First-principles data

PET-MAD-S 1.6 (machine-learned potential) predicts that Ru2CrLi (Fm-3m) ((001) biaxial strain, ε∥ = +1%, ε⊥ = 0) has a lowest Γ-point phonon frequency excluding acoustic modes (imaginary reported as negative) of 140.8 cm^-1. PBEsol gives NiPd3Ge4 (Pm) a unit-cell parameter a of 5.620 angstrom, a b of 3.544 angstrom, a c of 6.097 angstrom, a ρ of 9.141 g/cm3, an average nearest-neighbour interatomic distance of 2.437 angstrom and an interaxial angle β in the conventional cell of 90.09 degrees. PET-OMat-S (machine-learned potential) gives CoFe (C2/m) a mean atomic volume of 11.4 Å³ per atom. As measured, CoFe (Pm-3m) has a volume of 11.66 Å³/atom (diffraction). HSE06 gives PZT 50/50 (Imm2) a computed band gap Eg of 3.85 eV. r²SCAN gives GeSnSSe (R3m) ((0001) biaxial strain, ε∥ = +2%, ε⊥ = 0) a computed direct gap Eg,dir of 0.228 eV. rev-vdW-DF2 gives ordered MoSe0.5Te1.5 (P3m1) a computed band gap Eg of 0.61 eV. rVV10 predicts that WMo3S12 (Pm) has a computed direct gap Eg,dir of 0.980 eV. PBE gives Ni2PtCo (P2/m) a mean atomic volume of 12.3 Å³ per atom. PBE gives isoferroplatinum (Pt3Fe) (remark: not the ground state) a lowest Γ-point phonon frequency excluding acoustic modes (imaginary reported as negative) of 103.8 cm^-1. WC gives Zn2TlNaF6 (Pmm2) (external pressure of 2.5 GPa) an effective mass of electrons of 0.60 m_0. LDA gives ordered Ge0.5Si0.5O2 (P1) (P1 site ordering, fraction of unlike pairs = 50%) a computed band gap Eg of 4.07 eV. rev-vdW-DF2 predicts that SnSi2CGe2 (P3m1) (at 4 GPa) has a unit-cell parameter a of 3.161 angstrom, a c of 12.11 angstrom, a ρ of 5.262 g/cm3, an average nearest-neighbour interatomic distance of 2.220 angstrom, a shortest Si–neighbor distance in the first coordination shell of 1.879 angstrom and a longest Si bond length in the first coordination shell of 2.417 angstrom. PBE+D3 predicts that ordered Sb2Se1.5Te1.5 (Pm) has a computed direct gap Eg,dir of 0.485 eV. PBE gives BaSrRb2Br6 (P21/c) a mean atomic volume of 42.4 Å³ per atom. PBEsol gives cubic perovskite cesium calcium bromide a mean atomic volume of 35.9 Å³ per atom. PBE predicts that SnMn3 (P63/mmc) (-0.5% (0001) biaxial strain) has a maximum local spin moment of 1.806 μ_B. In the lab, unstrained SnMn3 (P63/mmc) shows an ordered moment of 3 μB (for Mn, by neutron diffraction). PBEsol predicts that ordered Si0.5Sn0.5 (P63mc) (+1% [1-100] uniaxial strain) has a lowest Γ-point phonon frequency excluding acoustic modes (imaginary reported as negative) of 45.12 cm^-1. PBEsol predicts that SnPbO2Se (I4mm) (external pressure of 9 GPa) has a mean atomic volume of 15.8 Å³ per atom. Stillinger-Weber (force field) gives CdZn4S4Se (R3m) a lowest Γ-point phonon frequency excluding acoustic modes (imaginary reported as negative) of 49.19 cm^-1. WC gives A15 AuTi3 a mean atomic volume of 16.1 Å³ per atom. Experiment gives AuTi3 (Pm-3n) a volume of 16.54 Å³/atom (diffraction). PET-OMat-S (machine-learned potential) predicts that Cs4HfTiCl12 (R-3m) has an enthalpy of formation of -2.14 eV/atom. MACE-MPA-0 (machine-learned potential) gives V2AgLaO6 (P4/mmm) (remark: without LO-TO splitting) a highest-frequency Γ mode without LO–TO splitting of 455 cm^-1. LDA gives TiVTa2Si4 (Pmm2) a mean atomic volume of 14.4 Å³ per atom. PBEsol predicts that Bi2Sn2Au3 (Cm) (external pressure of 9 GPa) has a unit-cell parameter a of 12.92 angstrom, a b of 4.297 angstrom, a c of 6.031 angstrom, a ρ of 13.36 g/cm3, an average nearest-neighbour interatomic distance of 2.787 angstrom and an average first-shell bond length around the Au site of 2.898 angstrom. PBEsol gives MoZrSe2Te2 (Cm) (-1% [001] uniaxial strain) a density of states N(E) averaged over approximately EF ± 0.2 eV of 0.528 states/eV per atom. rev-vdW-DF2 gives GeBi2Sb2I2 (R-3m) a unit-cell parameter a of 4.374 angstrom, a c of 42.53 angstrom, a ρ of 6.986 g/cm3, an average nearest-neighbour interatomic distance of 3.105 angstrom, a shortest Ge–neighbor distance in the first coordination shell of 2.996 angstrom and a longest Ge bond length in the first coordination shell of 2.996 angstrom. PBEsol gives Sn4AlInAs2 (P-6m2) a ρ of 6.436 g/cm3, an average nearest-neighbour interatomic distance of 2.869 angstrom, a unit-cell parameter a of 3.919 angstrom, a c of 14.86 angstrom and a ⟨dNN⟩ (As site, 6-fold coordination) of 2.844 angstrom. PET-OMat-S (machine-learned potential) predicts that L10 ZnPt ((001) biaxial strain, ε∥ = +2%, ε⊥ = 0) (remark: without LO-TO splitting) has a highest-frequency Γ mode without LO–TO splitting of 168 cm^-1. PBE+D3(BJ) gives Sc2TeSe (P3m1) (-1.5% uniaxial strain along [1-100]) a unit-cell parameter a of 3.804 angstrom, a c of 22.48 angstrom, a ρ of 5.196 g/cm3, an average nearest-neighbour interatomic distance of 2.760 angstrom, a shortest Te–neighbor distance in the first coordination shell of 2.791 angstrom and a longest Te bond length in the first coordination shell of 2.913 angstrom. revPBE predicts that WLaSrTlO6 (F-43m) has an effective mass of electrons of 0.66 m_0. r2SCAN+D3(BJ)-ATM predicts that Sr2HfSnO6 (Fm-3m) (on the lattice of Sr2HfGeO6) has an effective mass of electrons of 0.56 m_0. vdW-DF-cx predicts that monoclinic InSe (C2/m) (remark: without LO-TO splitting) has a highest-frequency Γ mode without LO–TO splitting of 209 cm^-1. In the lab, InSe (gamma (layered), R3m) shows a highest zone-centre phonon of 227 cm⁻¹ (Raman).